Simulation summary

compound; space group; case; theory; remark; result; experimental value
Nb2NiO6 (110); P4_2/mnm; -; r²SCAN+U+rVV10; -; γ_surf 1.26 J/m2; -
As4Si2Sr3; C2/c; -; HSE06 hybrid DFT; -; calculated band-gap energy 1.50 eV; -
Cu6Si2Zr; P4/mmm; -; r2SCAN meta-GGA; -; "particle elongation (Gibbs–Wulff construction) 1; flatness of the Wulff polyhedron 1.06; proportion of the equilibrium particle surface occupied by the dominant facet type 35 %; Wulff-shape surface energy Σγ_hkl A_hkl/ΣA_hkl 1.573 J/m2; ΔEf (5 nm particle) -0.095 eV atom⁻¹; Wulff shape sphericity Ψ 0.95"; -
AgMg2InS4; Cm; -; HSE06 hybrid DFT; -; "calculated smallest direct gap 1.75 eV; calculated band gap with SOC 1.73 eV"; -
CaNO2Ta (110); Pna2_1; -; r2SCAN meta-GGA; -; γ_surf 1.53 J/m2; -
RhPd2; P-3m1; -; GGA-PBEsol; -; calculated band-gap energy 0.00 eV; -
ordered Ga0.75Al0.25P (311); P-43m; -; r²SCAN+rVV10; -; γ_surf 1.33 J/m2; -
SrY2O4; Pnma; -; r²SCAN+rVV10; -; volume 14.5 Å³/atom; volume 14.58 Å³/atom (diffraction)
Ag3BiSe4; C2/m; V_Ag⁰ defect; r²SCAN+rVV10; -; M_tot(with vacancy) − M_tot(pristine) 0.00 Bohr magnetons; -
ordered In1.9375Ga0.0625O3; R3; -; r²SCANh; -; "calculated band gap with SOC 2.69 eV; density ρ 7.29 g/cc; energy above the lowest-energy combination of other phases 26 meV atom⁻¹"; -
xenotime-type AsErO4; -; -; r2SCAN meta-GGA; -; bulk modulus B 148 GPa; -
Mo2O6Sc; P2_1/c; -; r²SCAN+rVV10; -; "shear modulus 108 GPa; elastic modulus 280 GPa"; -
AlMn3 (001); I4/mmm; -; r2SCAN meta-GGA; on the Mn side of (001), next to Mn; "activation barrier Ea for N2(ads) dissociation calculated with the r2SCAN functional 1.46 eV; r2SCAN transition-state energy for N2 dissociation -0.082 eV"; -
V8C7; P4332; dilute As solute; DFT-LDA; -; "E_sol(As_C) 3.76 eV; solution energy of As on the C site at saturation 3.92 eV; misfit volume of substitutional arsenic on the carbon sublattice 12.7 Å³"; -
PbMgI4; P2/m; -; r²SCAN+rVV10; -; bulk modulus B 16 GPa; -
BaCuTe2 (111); P4/nmm; -; r²SCAN+rVV10; -; workfunction 4.54 eV; -
CoFe2Sn; F-43m; double counting: fixed, kelvin: 600; r²SCAN+DMFT at 600 K with a fixed double counting, paramagnetic; -; "energy gap from paramagnetic DMFT 0.0 eV; largest long-lived local moment along one axis in paramagnetic DMFT 2.54 Bohr magnetons; largest instantaneous local magnetic moment along one axis from DMFT 2.75 Bohr magnetons"; -
Sc2BiSe; R-3m; -; r2SCAN meta-GGA; -; net spin moment 0.00 μB/atom; -
Ce3HgO (221); Pm-3m; -; r²SCAN+rVV10; -; workfunction 3.00 eV; -
CaPtSi (20-1); P2_1/c; -; r2SCAN meta-GGA; -; workfunction 3.06 eV; -
PdSe2Sn (20-1); C2/m; -; r²SCAN+rVV10; -; γ_surf 0.35 J/m2; -
Sr3La4O9; Cc; (110) surface; r2SCAN meta-GGA; -; γ_surf 0.98 J/m2; -
AlAu2Ti (211); Fm-3m; -; r²SCAN+rVV10; -; workfunction 4.37 eV; -
AlCa2ClO3; P4/nmm; -; PBE0; -; calculated band-gap energy 6.44 eV; -